## Ti2Pt2Ni2InAl in P-4m2, under uniaxial strain of -0.5% in the [001] direction
r²SCAN results
volume: 14.7 Å3/atom

## Y2CN2O2 in P-3m1
LDA results
volume: 13.2 Å3/atom

## CGe2Si5 in Pmm2
MACE-MPA-0 (machine-learned potential) results
volume: 18.1 Å3/atom

## Hf3Ru2Cu in P4/mmm
r2SCAN+rVV10 results
volume: 16.7 Å3/atom

## ordered Ga0.5Al0.5As in P3m1, biaxial ε∥ = +1.5%, (0001) plane
CHGNet 0.3.0 (machine-learned potential) results
volume: 24.0 Å3/atom

## Cu2GeS2Te in Imm2, under uniaxial strain of +1% in the [010] direction
GGA-PBEsol results
volume: 20.4 Å3/atom

## Mo2Co in I4/mcm
BEEF-vdW results
volume: 14.1 Å3/atom

## ordered Cd0.8Zn0.2S in I-4m2
Stillinger-Weber (force field) results
volume: 23.7 Å3/atom

## HfPd2Mn in I4/mmm
PET-OMat-S (machine-learned potential) results
volume: 16.1 Å3/atom

## MgPb3Sn2Te6 in C2/m, under 4 GPa
r²SCAN results
volume: 30.2 Å3/atom

## RuPtAgAl3 in Amm2
PET-MAD-S 1.6 (machine-learned potential) results
volume: 14.9 Å3/atom

## MgHg4STe4 in Imm2, under uniaxial strain of -2% in the [001] direction
PBEsol+D3 results
volume: 31.0 Å3/atom

## CoRhSi4 in P4/mmm
GGA-PBEsol results
volume: 13.6 Å3/atom

## Ni2In in Fd-3m
r2SCAN+rVV10 results
volume: 13.4 Å3/atom
observed: Ni2In (P63/mmc): volume = 12.97 Å³/atom (diffraction)

## Pb2BiSbSe5 in Cm
PET-MAD-S 1.6 (machine-learned potential) results
volume: 31.1 Å3/atom

## lead diselenide in I4/mcm, under uniaxial strain of -0.75% in the [100] direction
r²SCAN results
volume: 27.3 Å3/atom